Computed values

Compound, Space group, System, Functional, Remark, Result, measured
Ni2N (dinickel nitride), "Pnnm, no. 58", -, r²SCAN, -, density 7.69 g/cm³; energy above competing phases 208 meV/atom; cohesive energy 4.49 eV/atom; states at Fermi level 0.87 per eV per atom, -
Ca3Sn2O7, Cmc21, -, "the study of doping limits (r2SCAN, against HSE06's band edges)", -, n-type doping limit below the conduction-band bottom 0.08 eV; p-type doping limit above the valence-band top 1.82 eV, -
Mg3Nb2O8, C2/c, -, a fit to the RPA's screening (on r2SCAN's bands), -, inverse range of the screening 1.42 Å⁻¹, -
GdCuSi2, "Cmcm, no. 63", -, r²SCAN, -, bulk modulus 111 GPa, -
In4SiS4, "Pa-3, no. 205", -, r²SCAN, -, bulk modulus 34 GPa, -
NiFeV4O12, "C2/m, no. 12", -, r²SCAN, -, bulk modulus 61 GPa, -
SnTe5, "P2/m, no. 10", -, r2SCAN+rVV10, -, elongation of the equilibrium shape 1.05; flatness of the equilibrium shape 1.21; share of the equilibrium shape on its main form of face 23 %; mean surface energy of the equilibrium shape 0.298 J/m²; formation energy of a 5 nm particle 0.022 eV per atom; sphericity of the equilibrium shape 0.93, -
Fe7GaAl4, P-3m1, -, r²SCAN, -, magnetic moment 1.39 μB/atom, -
Mo2NiSb, "C2/m, no. 12", -, r²SCAN, -, density 9.77 g/cm³; energy above competing phases 294 meV/atom; cohesive energy 4.45 eV/atom; states at Fermi level 0.63 per eV per atom, -
SrMn4O8, "P2_1/c, no. 14", -, r²SCAN, -, volume 11.6 Å³/atom, -
anti-CdCl2-type diyttrium carbide, -, -, r2SCAN+D4, -, volume 23.0 Å³/atom, volume 22.71 Å³/atom (diffraction)
Ba2MnB6O12, "R-3, no. 148", -, HSE, -, computed band gap 5.06 eV, -
Fe31Pd32Cu, "I4/mmm, no. 139", -, r²SCAN, -, magnetic moment 1.71 μB/atom, -
(0001)-oriented VW7Se16 surface, "P-6m2, no. 187", -, r2SCAN+rVV10, -, surface energy 0.20 J/m2, -
(311)-oriented Ga8BiAs7 surface, "F-43m, no. 216", -, r²SCAN, -, surface energy 0.74 J/m2, -
Na6CoF8, "Fm-3m, no. 225", -, HSE, the magnetic order is undecided, largest atomic moment 2.65 μB; magnetisation 0.00 T; lead of parallel spins over the best other order 0.0 meV per magnetic atom, -
chalcopyrite copper gallium telluride, -, -, HSE, -, volume 27.6 Å³/atom, -
(211)-oriented body-centered cubic barium metal surface, -, -, r2SCAN+rVV10, -, surface energy 0.47 J/m2, -
SrPd3Al2, "P6/mmm, no. 191", -, r²SCAN, -, volume 18.5 Å³/atom, -
CdAsP, "I2_12_12_1, no. 24", -, "an optimally tuned hybrid (PBE-based, with a spin-orbit correction)", -, "computed excess of the least direct gap over the band gap, by the optimally tuned hybrid 0.61 eV", -
CaPd2Au3, "P6/mmm, no. 191", -, r²SCAN, -, computed band gap 0.00 eV, -
Th2Al3Si, P6/mmm, (11-21) surface, r²SCAN, -, surface energy 1.26 J/m2, -
(001)-oriented NaYSi4 surface, "I-4m2, no. 119", -, r²SCAN, -, surface energy 0.70 J/m2, -
PbZr4N3, "P6_3/mmc, no. 194", -, r²SCAN, -, density 8.55 g/cm³; cohesive energy 6.51 eV/atom; states at Fermi level 0.337 per eV per atom, -
(100)-oriented TiAuGa2 surface, "P4/mmm, no. 123", -, r²SCAN, -, surface energy 1.45 J/m2, -
(11-2)-oriented NbSi15B8P8 surface, "C2, no. 5", -, r²SCAN, may be polar, surface energy 1.60 J/m2, -
HgMoO4 (mercury(II) molybdate), "I4_1/a, no. 88", (213) slab, r²SCAN, -, surface energy 0.41 J/m2, -
ordered Mg0.2Hg0.8Te, "I-4, no. 82", -, G0W0 from r2SCAN, -, computed band gap by G0W0 0.61 eV, -
chalcopyrite ZnSnP2, I-42d, -, r²SCAN, -, formation energy -0.27 eV/atom, "formation enthalpy -86.6 kJ/mol, or -0.224 eV/atom"
Ta4GaC2, "Cmcm, no. 63", F interstitial, r²SCAN, -, binding energy of one added F atom 0.67 eV; volume that one added F atom takes up 10.2 Å³; change of the cell's net moment with one F atom added 0.00 μB, -
(11-1)-oriented Ni3Sn4 surface, "C2/m, no. 12", no spin, r²SCAN, -, surface energy 1.07 J/m2, -
BaPtSi3, "I4mm, no. 107", -, r²SCAN, +0.96 eV on another face, adsorption energy of H less that of CO by r2SCAN 0.57 eV, -